First-principles data

Q: What does PBEsol give for MoP [P-6m2] (at 2 GPa)?
A: The calculated band gap is 0.0 eV.
As measured, MoP (P-6m2) at ambient pressure has a band gap of 0 eV (a metal, no gap).

Task: estimate the PBEsol result for TlSe-type thallium indium selenide.
Answer: calculated band gap 0.4 eV
In the lab, it shows a band gap of 1.1 eV.

Q: What does HSE06@PBE give for lanthanum oxide chloride [P4/nmm, No. 129] (at 3 GPa)?
A: The calculated band gap is 6.0 eV.

Q: What does PBEsol give for CuAu-ordered GaP₀.₅As₀.₅ [P-4m2, No. 115] (-1% biaxial strain in the (001) plane)?
A: The calculated band gap is 1.0 eV.
Experimentally, unstrained GaP0.5As0.5 (alloy, F-43m) has a band gap of 2.0 eV (300 K).